We ran HSE on Mg₂SnSiAs₄ (I-4) and found that its theoretical band gap is 1.9 eV.
We ran DD-r2SCANH with spin-orbit coupling on A-La₂O₃ and found that its theoretical band gap is 6.0 eV. In the lab, La2O3 (P-3m1) shows a band gap of 5.5 eV (optical edge).
When ZnBe₃Te₄ (P-43m) is calculated with HSE, the theoretical band gap is 2.6 eV.
We ran DD-r2SCANH with spin-orbit coupling on HgAl2S4 (I-4) and found that its theoretical band gap is 3.7 eV.